La2GaAl4Si (Amm2) / MS0 / volume: 21.3 Å³/atom
RbMgCrF6 (P312, no. 149) / r2SCAN meta-GGA / volume: 15.9 Å³/atom
SrAg2IrF8 (P2/m, no. 10) / GGA-PBEsol / volume: 14.4 Å³/atom
RuInF6 (R-3m) / GGA-PBEsol (remark: not the ground state; doubtful) / volume: 15.3 Å³/atom
BaAuAg (C2/m, no. 12) / GGA-PBEsol / volume: 27.5 Å³/atom
BiBr3 (R-3) / MACE-MPA-0+D3(BJ) (machine-learned potential) / volume: 35.5 Å³/atom; vs lab value: BiBr3 (C2/m): volume = 36.37 Å³/atom (diffraction)
CeFeGe2 (Cmcm, no. 63) / PET-OMat-S (machine-learned potential) / volume: 18.5 Å³/atom
LaNiO2 (P4/mmm), +2.4% uniaxial strain along [001] / optPBE-vdW (remark: doubtful) / volume: 13.5 Å³/atom
ScBiS3 (R3c, no. 161) / r2SCAN meta-GGA / volume: 24.0 Å³/atom
Al7PAs6 (R3m, no. 160) / MACE-MPA-0 (machine-learned potential) / volume: 23.0 Å³/atom
AsS (C2/c, no. 15) / SCAN+rVV10 / volume: 25.0 Å³/atom; vs lab value: volume = 25.38 Å³/atom (diffraction)
CoPd3 (I4/mmm, no. 139) / r2SCAN meta-GGA / volume: 14.2 Å³/atom
C26H18N4Ni (Cmc2_1, no. 36), at 1.5 GPa / rVV10 (remark: doubtful: the cell isn't fully relaxed) / volume: 8.5 Å³/atom; vs lab value: C26H18N4Ni (Cmc21) at ambient pressure: volume = 9.38 Å³/atom (150 K, diffraction)
YHfNO2 (I2_12_12_1, no. 24), at 10 GPa / GGA-PBEsol / volume: 12.2 Å³/atom
Hf3ZrP4 (P3m1, no. 156) / PET-OMAD-S (machine-learned potential) / volume: 17.7 Å³/atom
Ir8Cu (I4/mmm, no. 139) / r2SCAN+rVV10 / volume: 13.9 Å³/atom